Simulation summary

DFT-r2SCAN gives hexagonal Mo1 N3 Nb2 in P6̄m2, No. 187 an electron-phonon resistivity at 300 K of 54.2 μΩ cm. WC gives w-BAs a harmonic mean of the directional hole effective masses of 0.288 m0. DFT-PBE gives alpha-GeTe ((0001) biaxial strain, ε = +2%) a calculated E_gap of 0.67 eV. In the lab, unstrained GeTe (distorted rock salt, R3m) shows a band gap of 0.6 eV. PET-OMAD-S (machine-learned potential) predicts that tetragonal Cd1 Se2 Zn1 in P4̄m2, No. 115 (uniaxial strain ∥ [001]: -1%) has a volume of 25.1 Å³/atom. PBE+D3(BJ) gives perovskite KZnF₃ (at 6 GPa) a volume of 12.9 Å³/atom. In the lab, KZnF3 (Pm-3m) at ambient pressure shows a volume of 13.29 Å³/atom (diffraction). DFT-PBEsol predicts that ZnO in F-43m (at 8 GPa) has a volume of 11.3 Å³/atom. As measured, ZnO (P63mc) at ambient pressure has a volume of 11.90 Å³/atom (293 K, diffraction). PET-OMAD-S (machine-learned potential) predicts that cubic Ge2 Ru1 W1 in Fm3̄m, No. 225 has an incompressibility of 218 GPa. HSE06@PBE predicts that BaGaSnH in P3m1 has a calculated direct band gap of 0.864 eV. DFT-PBEsol predicts that tetragonal LaC2 in I4/mmm (+2.4% biaxial strain in the (001) plane) has a volume of 17.2 Å³/atom. Experimentally, unstrained LaC2 (I4/mmm) has a volume of 16.95 Å³/atom (diffraction). HSE06@PBE gives trigonal Al1 Ca1 H1 Si1 in P3m1, No. 156 ((0001) biaxial strain, ε = -3%) a calculated direct band gap of 1.920 eV. revPBE predicts that tetragonal Pd1 Rh1 in P4/mmm, No. 123 has a DOS within ~0.4 eV of EF of 1.660 states/eV per atom. DFT-r2SCAN predicts that B2 ScRu in Pm3̄m, No. 221 has a volume of 16.4 Å³/atom. Measurements on it find a volume of 16.43 Å³/atom (diffraction). DFT-PBE predicts that nickeline (NiAs) ((112̄0) biaxial strain, ε = +2%) has a volume of 14.8 Å³/atom. In the lab, unstrained NiAs (P63/mmc) shows a volume of 14.07 Å³/atom (diffraction). revTPSS gives orthorhombic Si1 Sr1 in Cmcm, No. 63 a DOS within ~0.2 eV of EF of 0.394 states/eV per atom. DFT-PBEsol predicts that wurtzite MgS in P63mc has a shear modulus (VRH average) of 17.75 GPa, an E_VRH of 48.34 GPa, an elastic stiffness c11 of 85.12 GPa, an elastic stiffness c12 of 50.54 GPa and an elastic stiffness c13 of 44.26 GPa. PET-OMat-S (machine-learned potential) predicts that tetragonal Ga3 La1 Rh1 in I4mm, No. 107 has a shear modulus (VRH average) of 23.29 GPa, an E_VRH of 63.53 GPa, an elastic stiffness c11 of 110.3 GPa, an elastic stiffness c12 of 45.37 GPa, an elastic stiffness c13 of 69.23 GPa and an elastic stiffness c33 of 123.3 GPa. PET-OMAD-S (machine-learned potential) gives AlBN2 in R3m (+1% uniaxial strain along [0001]) a volume of 8.3 Å³/atom. DFT-PBEsol predicts that β-CoGa (with the lattice vectors of CoAl) has a DOS within ~0.2 eV of EF of 0.579 states/eV per atom, a mean magnitude of the group velocity on the Fermi surface of 2.827 10⁵ m/s, a shear modulus (VRH average) of 80.73 GPa, an E_VRH of 215.7 GPa, an elastic stiffness c11 of 270.6 GPa and an elastic stiffness c12 of 193.4 GPa. DFT-r2SCAN predicts that B1 CaTe ((001) biaxial strain, ε = -1%) has a volume of 32.0 Å³/atom. When unstrained CaTe (Fm-3m) is measured, the volume is 31.93 Å³/atom (diffraction). PET-OMAD-S (machine-learned potential) gives chalcopyrite CuAlSe₂ an incompressibility of 70 GPa. In the lab, it shows a bulk modulus of 84 GPa (chalcopyrite). DFT-r2SCAN predicts that Y2B in R-3m has a DOS within ~0.2 eV of EF of 1.497 states/eV per atom, a mean magnitude of the group velocity on the Fermi surface of 1.800 10⁵ m/s, an intraband plasma frequency ωp (isotropic average) of 2.754 eV, an intraband plasma frequency ωp (E ∥ ab) of 2.911 eV, an ωp ∥ c of 2.410 eV and a basal-plane ρλ of 15.60 10⁻¹⁶ Ω m². DFT-PBEsol gives hexagonal Ni₃N a ΔEf of -0.05 eV per atom. DFT-r2SCAN predicts that fcc Pt has an electron-phonon resistivity at 300 K of 10.4 μΩ cm. Measurements on Pt (Fm-3m) find a resistivity of 10.7 μΩ cm (printed as conductivity). revTPSS gives TiHfC2 in P4/mmm a ΔEf of -1.01 eV per atom.